Calculated properties

CaSmNiO4 [I4mm] was studied in DFT (r2SCAN) (remark: 4f moments left out; the magnetic order is undecided), where its max. atomic moment equals 0.95 μ_B, its saturation magnetisation μ_0M_s equals 0.14 T, its abs(P(E_F)) equals 100 % and its min(E_non-FM) − E_FM equals -2 meV per magnetic atom.
Within r2SCAN+rVV10, PbC4O4 [I4/mcm, tetragonal] is found to have a min. optical phonon freq. of 65 cm^-1, a highest Γ-point phonon frequency including LO–TO splitting of 1809 cm^-1, a total width Δω of the hyperbolic spectral ranges of 222 cm^-1 and a frequency of the softest polar mode of 78 cm^-1.
NaHgVO4 [Cmcm, orthorhombic] was studied in the Bethe-Salpeter equation (on r2SCAN's bands), where its lowest singlet exciton binding energy from the Bethe–Salpeter equation equals 1.088 eV and its exciton singlet–triplet splitting equals 173.9 meV.
Mn3SeS2 [I4/mmm] (transition: Néel) was studied in r2SCAN linear response, Monte Carlo, where its Néel temperature from linear-response theory equals 151 K.
Within G0W0@r2SCAN, P8O19 [Pm, monoclinic] (gap: G0W0) is found to have a calculated lowest direct QP bandgap (G0W0, before subtracting the exciton binding energy) of 8.95 eV.
Within r2SCAN+rVV10, CsLi(N3)2 [Cmcm] is found to have an E_f of -0.2 eV per atom.
Ce2BeSi3 [P-6m2, hexagonal] was studied in DFT (PBE), where its max. atomic moment equals 0.42 μ_B, its saturation magnetisation μ_0M_s equals 0.00 T, its abs(P(E_F)) equals 0.0 % and its min(E_non-FM) − E_FM equals -1 meV per magnetic atom.
ZrI2Cl [Cmcm] was studied in r2SCAN+rVV10, where its magnetic moment equals 0.0 μ_B/atom.
Zn4SbBr5 [Pmm2, orthorhombic] was studied in r2SCAN+rVV10, where its atomic volume equals 29 Å³/atom.
ordered CaAgSb0.5As0.5 [P3m1, trigonal] was studied in DFT (r2SCAN), where its magnetic moment equals 0.0 μ_B/atom.
Within DFT (r2SCAN), LaThN2Br [P3m1, trigonal] is found to have an E_f of -2.0 eV per atom.
Within DFT (r2SCAN), CsAg3Re4O16 [C2] is found to have an E_f of -1.5 eV per atom.
Within hybrid DFT (HSE06), cubic Na3PSe4 is found to have a calculated band gap of 2.2 eV.
Within r2SCAN+rVV10, RbLiSn2O3 [R-3c, rhombohedral] is found to have an atomic volume of 19 Å³/atom.
Within r2SCAN+rVV10, TiWO2(PO4)2 [P4/n, tetragonal] is found to have a pressure coefficient of the mean refractive index of 18.14 10⁻³ per GPa, a maximum stress-optic constant C of 18.21 per TPa, a highest AO figure of merit for longitudinal acoustic waves of 78.1 10⁻¹⁵ s³/kg and a Brillouin figure (n⁷p²/ρv)_max of 482.3 10⁻⁹ m² s/kg.
Within r2SCAN+rVV10, Hg(OH)F [Pmn2_1, orthorhombic] is found to have a static dielectric constant ε_0 of 12.
LaP3O9 [C222_1, orthorhombic] was studied in DFT (r2SCAN), where its atomic volume equals 14 Å³/atom. Experiment gives it a volume of 13.90 Å³/atom (diffraction).
K2BeCl4 [I-42m, tetragonal] was studied in hybrid DFT (HSE06), where its calculated band gap equals 6.8 eV.
Cd(BH4)2 [I4_1/acd, tetragonal] was studied in r2SCAN+rVV10, where its mass density equals 2.46 g/cm^3, its energy above the convex hull of competing phases equals 16 meV/atom and its cohesive energy equals 3.01 eV per atom.
Within DFT (r2SCAN), La4UReRu [Cc, monoclinic] is found to have a calculated band gap of 0.0 eV.
Within DFT (r2SCAN), Ru3Rh4P4 [P-6m2, hexagonal] (remark: the magnetic order is undecided) is found to have a max. atomic moment of 0.42 μ_B, a saturation magnetisation μ_0M_s of 0.00 T, an abs(P(E_F)) of 0.0 % and a min(E_non-FM) − E_FM of -1 meV per magnetic atom.
TeIBr [P2_1/c, monoclinic] was studied in optB86b-vdW, where its atomic volume equals 39 Å³/atom.
CrSe [Cccm, orthorhombic] was studied in r2SCAN+rVV10, where its E_f equals -0.6 eV per atom.
Within hybrid DFT (HSE06), HgPtSeS [Cm, monoclinic] is found to have an atomic volume of 25 Å³/atom.
Tl2CuNbSe4 [C2, monoclinic] was studied in hybrid DFT (HSE06), where its calculated band gap equals 1.9 eV.
PtInTe [F-43m, cubic] was studied in DFT (PBEsol), where its E_f equals -0.3 eV per atom.
Ba6WO6(O2)3 [R-3] was studied in hybrid DFT (HSE06), where its calculated direct band gap equals 4.06 eV.
LaAgBi2 [P4/nmm] was studied in r2SCAN+rVV10, from the Fermi surface, where its average plasma frequency equals 4.46 eV.
SrCa2Sb2 [P-3m1] was studied in r2SCAN+rVV10, where its E_f equals -1.2 eV per atom.
Within r2SCAN+rVV10, ZrHg3 [Pm-3m] is found to have a mass density of 13.68 g/cm^3, an energy above the convex hull of competing phases of -16 meV/atom, a cohesive energy of 2.22 eV per atom and a density of states at the Fermi energy of 0.79 per eV per atom.
Li3Si2 [I41/amd] was studied in DFT (r2SCAN), where its atomic volume equals 16 Å³/atom.
Cd5Zr2S4Cl10 [P2, monoclinic] was studied in r2SCAN+rVV10, where its mass density equals 3.70 g/cm^3, its energy above the convex hull of competing phases equals 25 meV/atom and its cohesive energy equals 3.61 eV per atom.